Simulation summary

Compound; Symmetry; Case; Method; Remark; Result; experiment
gamma-nitrogen (N); -; external pressure of 2 GPa; HSE06+D3; -; computed energy gap 8.38 eV; N2 (Pa-3): optical gap = 8.5 eV (film, 6 K, VUV absorption)
Ru₃CuZn₄; Cmcm; -; r2SCAN; -; "ρ 9.858 g/cc; average nearest-neighbor distance ⟨dNN⟩ 2.566 Å; a-axis length 6.231 Å; b lattice parameter 11.72 Å; lattice parameter c 5.797 Å; first-shell ⟨d⟩ at the Ru site 2.671 Å"; -
Ti₂FeCu₉; P4/mmm; -; HSE06; doubtful: it relaxed to a cell whose proportions differ from the given one's by over 8%; total magnetic moment per atom 0.64 μB per atom; -
NiTiO₃; R3; -; PBEsol; doubtful: the cell isn't fully relaxed; volume per atom 9.8 A^3/atom; NiTiO3 (R-3): volume = 10.11 Å³/atom (diffraction)
CsCoS₂; R3m; -; MACE-MPA-0 (machine-learned potential); -; "elastic modulus C44 28.80 GPa; Poisson's ratio (Voigt–Reuss–Hill average) 0.261; longitudinal wave speed cL in a polycrystal 4.609 km s⁻¹; transverse elastic wave velocity in the polycrystal 2.622 km s⁻¹; Debye temperature from elastic constants 313.9 K"; -
PtAg₃; Pm3̄m; external pressure of 4 GPa; M11-L; doubtful: the k-mesh, or the interpolation on it, may be too coarse; "DOS within ~0.2 eV of EF 0.228 states/eV per atom; Fermi-surface average of vF 10.47 10⁵ m/s"; -
TaVNi₆; Pmm2; ε_biax = +2.4% in the (010) plane; r2SCAN; -; "a-axis length 4.239 Å; b lattice parameter 4.931 Å; lattice parameter c 4.533 Å; ρ 10.24 g/cc; average nearest-neighbor distance ⟨dNN⟩ 2.438 Å; shortest Ni–neighbor distance in the first coordination shell 2.405 Å"; -
La₅Ag₄Zn; P4/mmm; -; PBEsol; -; ΔHf -0.24 eV per atom; -